According to rev-vdW-DF2, Sb (P6_3/mmc) has a density of states within about 0.4 eV of the Fermi level of 0.681 states/eV per atom.
According to rSCAN, Ta3VSe10 (Cm) (+2% biaxial strain in the (001) plane) has a density of states within about 0.4 eV of the Fermi level of 0.437 states/eV per atom.
According to SCAN, MnFeNi2 (Pmm2) (-3.6% uniaxial strain along [100]) (remark: doubtful: the result may owe much to the strain of another method's geometry) has a density of states within about 0.4 eV of the Fermi level of 0.837 states/eV per atom, a spin polarisation near the Fermi level of -14.95 % and a largest spin moment on one atom of 2.918 μB.
At the LDA level, HfNiSi4 (P2/c) shows a density of states within about 0.4 eV of the Fermi level of 0.320 states/eV per atom.
According to SCAN, Mo3Si5C8 (P3m1) has a density of states within about 0.4 eV of the Fermi level of 0.376 states/eV per atom.
According to LDA, Sn3Si3C2Ge4 (Pmm2) (+1% biaxial strain in the (100) plane) has a density of states within about 0.4 eV of the Fermi level of 0.155 states/eV per atom.
According to GFN1-xTB (tight binding), HfTaSi8C10 (Cm) has a density of states within about 0.4 eV of the Fermi level of 0.200 states/eV per atom, a shear modulus (Hill average) of 88.09 GPa and a Young's modulus (Hill average) of 227.4 GPa.
According to LDA, Ru11Rh (Amm2) (+2.4% biaxial strain in the (010) plane) has a density of states within about 0.4 eV of the Fermi level of 0.895 states/eV per atom.
According to PBEsol, L11 PtCo (R-3m) (remark: not the ground state) has a density of states within about 0.4 eV of the Fermi level of 1.552 states/eV per atom and a largest spin moment on one atom of 1.829 μB. As measured, PtCo (P4/mmm) has an ordered moment of 1.7 μB (powder, for Co, neutron diffraction).
At the PBE level, ZrHfMo4N6 (P-3m1) (-3% uniaxial strain along [0001]) shows a density of states within about 0.4 eV of the Fermi level of 0.354 states/eV per atom.
According to PBEsol, AgTlBi2O7 (I-4m2) (at 2.5 GPa) has a density of states within about 0.4 eV of the Fermi level of 0.296 states/eV per atom.
At the PBE level, W2ReO9 (Cmmm) (+0.75% uniaxial strain along [100]) (remark: doubtful) shows a density of states within about 0.4 eV of the Fermi level of 0.155 states/eV per atom.
At the r2SCAN level, ordered Ta0.5Nb0.5N (Pm) (-1% uniaxial strain along [100]) shows a density of states within about 0.4 eV of the Fermi level of 0.121 states/eV per atom, an energy relative to the unstrained cell of 1.684 meV/atom and a uniaxial stress, positive in tension of -4.441 GPa.
At the PBEsol level, CrPt2CoO4 (P-1) (+1.6% biaxial strain in the (010) plane) shows a density of states within about 0.4 eV of the Fermi level of 0.298 states/eV per atom, a largest spin moment on one atom of 2.169 μB and a mean in-plane stress, positive in tension of 6.619 GPa.
At the PBE level, Hf2Zr5CN6 (Cm) (-2.4% biaxial strain in the (001) plane) shows a density of states within about 0.4 eV of the Fermi level of 0.274 states/eV per atom.
According to PBE, Al8O8TeSe3 (C2/m) (remark: doubtful) has a density of states within about 0.4 eV of the Fermi level of 0.056 states/eV per atom.